Computed values

Calculations on HfSiC2 in P63mc with PBEsol yield a volume of 13 Å³/atom.

With PET-OMAD-S (machine-learned potential), we obtain for Li2VNbO6 in R-3 a volume of 10 Å³/atom.

With PBEsol, we obtain for WPbSe4 in P2/m a density of states within about 0.2 eV of the Fermi level of 0.346 states/eV per atom.

With WC, we obtain for a two-dimensional (2D) nanosheet of ScBiTe3 a calculated band gap of 0.6 eV.

With r2SCAN, we obtain for ZrWMo in Imma a density of states within about 0.2 eV of the Fermi level of 0.461 states/eV per atom.

Calculations on TaAlBa2O6 in P4/mmm with SevenNet-0+D3(BJ) (machine-learned potential) yield a formation energy of -3.1 eV/atom.

With LDA, we obtain for HfCdRb2Te4 in P-6m2 (remark: doubtful: it includes the strain energy of another functional's geometry) a formation energy of -0.4 eV/atom.

With r2SCAN, we obtain for Cs2FeGaS4 in C2 (-1.5% biaxial strain in the (001) plane) a calculated band gap of 1.5 eV.

Calculations on FeSbCl in Pmn21 (same cell size and shape as FeBiCl) with PBEsol yield a density of states within about 0.2 eV of the Fermi level of 0.867 states/eV per atom, a spin polarisation near the Fermi level of -48.76 % and a largest spin moment on one atom of 2.523 μB.

Calculations on a two-dimensional (2D) nanosheet of FeCl3 with revTPSS yield a largest spin moment on one atom of 3.847 μB.

Calculations on AlN in Fm-3m (same cell size and shape as TiN) with LDA yield a calculated smallest direct gap of 4.425 eV. Experiment gives AlN (F-43m) a smallest direct gap of 5.93 eV (film, spectroscopic ellipsometry).

Calculations on NbKSe3 in R3m with HSE06@PBE yield a calculated band gap of 1.1 eV.

Calculations on Nb in Im-3m (at 4 GPa) with PBEsol yield a density of states within about 0.2 eV of the Fermi level of 1.430 states/eV per atom, a mean Fermi velocity of 5.907 10⁵ m/s and a melting point of 2796 K. Experimentally, Nb (bcc, Im-3m) at ambient pressure has a melting point of 2468 °C, or 2741 K (polycrystal, reactor grade, unalloyed).

Calculations on BiSbO2Te2 in Cmmm with r2SCAN yield a density of states within about 0.2 eV of the Fermi level of 0.327 states/eV per atom.

With PBEsol, we obtain for TiLi8O6 in R-3 (at 9 GPa) a lattice constant a of 5.218 Å, a lattice constant c of 14.55 Å, a density of 2.895 g/cm³, a mean distance to the nearest neighbour of 1.870 Å and a mean distance from the Ti site to its 6 nearest neighbours of 1.972 Å.

Calculations on CoFe5B6 in Amm2 (biaxial ε_∥ = +1.2%, (100) plane) with PBE yield a volume of 8 Å³/atom.